Computed values

crystal, symmetry, case, functional, remark, electron effective mass m* [m₀], expt.
cristobalite-type BPO4, I-4, +1% biaxial strain in the (001) plane, r2SCAN, -, 0.56, -
InP, -, "uniaxial strain ∥ [001]: +3%, transverse dimensions constant", PBEsol, -, 0.03, unstrained InP (F-43m): electron mass 0.077 m_e (conductivity)
AlN, -, ε_biax = +2% in the (0001) plane, PBE+D3(BJ), -, 0.29, -
ordered Ge0.5Si0.5C, P-4m2, -1% strain applied along the [001] axis, PBEsol, -, 0.30, -
ordered GeS0.5Te0.5, R3m, -, rev-vdW-DF2, -, 0.34, -
RbBiS2, R-3m, -, PBEsol, -, 0.23, -
Al3PSb2, I-4m2, shear strain of +1.12% between the [001] and [100] directions, revPBE+D3(BJ), -, 0.18, -
Li2O, Fm-3m, ε_biax = +2% in the (001) plane, PBEsol, -, 0.52, -
ordered Ga0.5Al0.5P, P-4m2, -, AM05, doubtful, 0.34, -
alpha-BeSO4, -, ε_biax = +2.4% in the (001) plane, GLLB-SC, -, 0.66, -
antifluorite Na2S, Fm-3m, -, LDA (VWN), -, 0.27, -
YGaN2, P3m1, ε_biax = -2% in the (0001) plane, PBE, -, 0.15, -
nitratine (NaNO3), R-3c, -, SCAN, -, 2.53, -
cubic Rb2Se, -, -, revTPSS, -, 0.34, -
PbAs2O6, P-31m, -, r2SCAN, -, 0.37, -
rorisite (CaFCl), -, ε_biax = -3% in the (001) plane, r2SCAN, -, 0.67, -
ordered ZnS0.5Te0.5, P3m1, -, r2SCAN, -, 0.18, -
Zr2N2S, P-3m1, "ε_biax = +2% in the (0001) plane, all other strains zero", PBEsol, -, 0.44, -
BeWO4, F-43m, -, PBEsol, -, 2.92, -
K2PdBr4, P4/mmm, -, r2SCAN, -, 0.82, -
ordered Zn0.5Cd0.5Te, P-4m2, -, PBEsol, -, 0.07, -
Ca3NSb, Pm-3m, +1.6% strain applied along the [001] axis, LDA, doubtful: the gap is so narrow that the bands may be inverted, 0.14, -
GaAl2P2As, P3m1, -, PBEsol, -, 0.33, -
antifluorite Li2Te, Fm-3m, +2.4% strain applied along the [111] axis, LDA, -, 0.35, -
hawleyite (CdS), -, ε_biax = -1.2% in the (001) plane, WC, -, 0.11, unstrained CdS (P63mc): electron mass 0.21 m_e (average weighted mass)
ordered In0.5Ga0.5N, R-3m, -, r2SCAN, -, 0.25, -
KZnSb, P-6m2, -, WC, -, 0.05, -
defect chalcopyrite CdAl2Se4, I-4, -, PBEsol+D3, -, 0.18, -
alpha-CuGaO2, -, "uniaxial strain ∥ [0001]: +3.6%, transverse dimensions constant", MS2, -, 0.43, -
Li8Te3O, Pm-3m, -, r2SCAN, -, 0.40, -
zinc-blende CdTe, F-43m, -, r2SCAN, -, 0.09, electron mass 0.096 m_e
B3 BeSe, -, -, TASK, -, 0.33, -